Computed values

When double perovskite Ba2NiMoO6 (space group Fm-3m) (at 4 GPa) is calculated with hybrid DFT (HSE06), the largest atomic spin magnetic moment is 1.738 Bohr magnetons. When Ba2NiMoO6 (Fm-3m) is measured, the ordered moment is 2.04 μB (for Ni, by neutron diffraction, on a powder).
When ordered Cs0.5Rb1.5CrF6 (space group #115) is calculated with PBE+U, the largest atomic spin magnetic moment is 2.010 Bohr magnetons.
When CoZnO2 (space group #8) is calculated with DFT (PBE), the largest atomic spin magnetic moment is 2.539 Bohr magnetons.
When corundum V2O3 (space group #167) is calculated with DFT (LDA), the largest atomic spin magnetic moment is 1.015 Bohr magnetons. In the lab, it shows an ordered moment of 1.2 μB (for V).
We ran RPBE on Na2MnCl4 (space group #55) (spins antiparallel between neighbouring (010) planes) and found that its largest atomic spin magnetic moment is 4.692 Bohr magnetons and its energy referenced to the solution from a ferromagnetic initial guess is -0.43 meV per Mn atom.
When CdCuV2O7 (space group #5) is calculated with DFT (LDA), the largest atomic spin magnetic moment is 0.569 Bohr magnetons.
We ran DFT (PBEsol) on a sheet of RuNiF6 (remark: not the ground state) and found that its largest atomic spin magnetic moment is 1.711 Bohr magnetons.
When K2SrNiN6O12 (space group Fm-3) is calculated with DFT (r2SCAN), the largest atomic spin magnetic moment is 1.477 Bohr magnetons.
We ran DFT (PBE) on FePO4 (space group #63) ((001)-plane biaxial strain: +2%, cell clamped out of plane) and found that its largest atomic spin magnetic moment is 3.995 Bohr magnetons, its strain energy per atom is 6.486 meV per atom and its average in-plane normal stress (+ tensile, − compressive) is 4.923 GPa. Experimentally, FePO4 (Pnma) has an ordered moment of 4.15 μB (for Fe, at 2 K, by neutron diffraction, on a powder).
When AgCrO2 (space group C2/m) (on the lattice of NaCrO2) is calculated with PBEsol+U, the largest atomic spin magnetic moment is 2.937 Bohr magnetons.
We ran DFT (r2SCAN) on Fe2As3O10 (space group #11) and found that its largest atomic spin magnetic moment is 3.960 Bohr magnetons.
We ran DFT (PBEsol) on a sheet of CoCrCl6 and found that its largest atomic spin magnetic moment is 2.627 Bohr magnetons.
We ran DFT (r2SCAN) on BaNi2B2O6 (space group #140) and found that its largest atomic spin magnetic moment is 1.670 Bohr magnetons.
When LiCdCoF6 (space group #163) (spins antiparallel between neighbouring (0001) planes) is calculated with LDA+U, the largest atomic spin magnetic moment is 3.205 Bohr magnetons.
When tetragonal KCrF3 is calculated with DFT (r2SCAN), the largest atomic spin magnetic moment is 3.245 Bohr magnetons. Experiment gives KCrF3 (C2/m) an ordered moment of 3.34 μB (for Cr, at 10 K, by neutron diffraction, on a polycrystal).
When Ba2Mn3O5 (space group #12) is calculated with DFT (r2SCAN), the largest atomic spin magnetic moment is 4.390 Bohr magnetons.
When ordered Sr0.5Ca0.5RuO3 (space group #123) is calculated with DFT (PBE), the largest atomic spin magnetic moment is 1.388 Bohr magnetons.
We ran mBJ on wolframite NiWO4 (-1.5% (001) biaxial strain) and found that its largest atomic spin magnetic moment is 1.785 Bohr magnetons. As measured, NiWO4 (P2/c) has an ordered moment of 2.25 μB (for Ni, by neutron diffraction, on a single crystal).
When Li3AuMn2O4 (space group #70) is calculated with DFT (r2SCAN), the largest atomic spin magnetic moment is 4.150 Bohr magnetons.
When MoCr2BiO8 (space group #12) is calculated with DFT (r2SCAN), the largest atomic spin magnetic moment is 2.900 Bohr magnetons.
When NiW3 (space group Fm-3m) (on the lattice of TaW3) is calculated with DFT (LDA), the largest atomic spin magnetic moment is 0.000 Bohr magnetons.
We ran PBE+U on GdCoSb (space group #62) and found that its largest atomic spin magnetic moment is 6.960 Bohr magnetons.
We ran DFT (PBEsol) on InBi2FeO6 (space group #146) and found that its largest atomic spin magnetic moment is 3.920 Bohr magnetons.
When NbV3Se8 (space group #12) is calculated with HSEsol, the largest atomic spin magnetic moment is 1.711 Bohr magnetons.